Calculated properties

Within r²SCAN+rVV10, ThOs2P2 (I4/mmm) is found to have a shear modulus G of 62 GPa and a modulus of elasticity of 165 GPa. CaNiPd4Zn4 (P4/m) was studied in r²SCAN, where its shear modulus G equals 42 GPa and its modulus of elasticity equals 112 GPa. Within r²SCAN, CuFeS2 (Pna2_1) is found to have a shear modulus G of 27 GPa and a modulus of elasticity of 72 GPa. In the lab, CuFeS2 (tetragonal chalcopyrite, I-42d) shows a shear modulus of 26.94 GPa (ceramic, 300 K, derived from ultrasonic sound velocities) and a Young's modulus of 69.9 GPa (ceramic, 300 K, derived from ultrasonic sound velocities). ordered Cd0.75Zn0.25Te (P6_3mc) was studied in r²SCAN+rVV10, where its shear modulus G equals 15 GPa and its modulus of elasticity equals 41 GPa. Ho2PdSn6 (Cmmm) was studied in r²SCAN, where its shear modulus G equals 40 GPa and its modulus of elasticity equals 101 GPa. Within r²SCAN, Li9Ta11N16 (R-3m) is found to have a shear modulus G of 157 GPa and a modulus of elasticity of 371 GPa. CuZn10Ga3Al4TaV5N24 (P1) was studied in r²SCAN, where its shear modulus G equals 78 GPa and its modulus of elasticity equals 204 GPa. Within GGA-PBEsol, Ta6PdTe (Cmcm) is found to have a shear modulus G of 34 GPa and a modulus of elasticity of 96 GPa. Within r²SCAN+rVV10, Rb2GdThO3N (Pm) is found to have a shear modulus G of 45 GPa and a modulus of elasticity of 114 GPa. Within r²SCAN+rVV10, Rb3Ni3In5 (P-6m2) is found to have a shear modulus G of 8 GPa and a modulus of elasticity of 20 GPa. Within r²SCAN, NiFe8Te8 (Cmm2) is found to have a shear modulus G of 19 GPa and a modulus of elasticity of 46 GPa. Within r²SCAN+D4, ThTe2 (P-62m) is found to have a shear modulus G of 28 GPa and a modulus of elasticity of 74 GPa. Within r²SCAN, KMgP (P4/nmm) is found to have a shear modulus G of 22 GPa and a modulus of elasticity of 54 GPa. Within r²SCAN+rVV10, LaGa3Te6 (I4/mcm) is found to have a shear modulus G of 14 GPa and a modulus of elasticity of 36 GPa. Within r²SCAN+rVV10, Pt8Te7 (R3m) is found to have a shear modulus G of 19 GPa and a modulus of elasticity of 50 GPa. Ce2MgZr5N10 (Cm) was studied in r²SCAN, where its shear modulus G equals 108 GPa and its modulus of elasticity equals 274 GPa. Na8Mg9Al6SiP16 (Cm) was studied in r²SCAN, where its shear modulus G equals 29 GPa and its modulus of elasticity equals 71 GPa. Sc4AlN3 (Pmmn) was studied in r²SCAN, where its shear modulus G equals 111 GPa and its modulus of elasticity equals 267 GPa. TiWB2 (Amm2) was studied in r²SCAN, where its shear modulus G equals 240 GPa and its modulus of elasticity equals 565 GPa. Pd2AlGe (P2_1) was studied in r²SCAN, where its shear modulus G equals 45 GPa and its modulus of elasticity equals 123 GPa. Within r²SCAN, MgSe (Cmc21) is found to have a shear modulus G of 20 GPa and a modulus of elasticity of 53 GPa. Cu11Mg4Sn4SbTe20 (I-42m) was studied in r²SCAN+rVV10, where its shear modulus G equals 19 GPa and its modulus of elasticity equals 51 GPa. LiGe2(AsO4)3 (R-3c) was studied in r²SCAN+rVV10, where its shear modulus G equals 59 GPa and its modulus of elasticity equals 151 GPa. Within r²SCAN, ordered Hf0.5Zr0.5N (R-3m) is found to have a shear modulus G of 160 GPa and a modulus of elasticity of 400 GPa.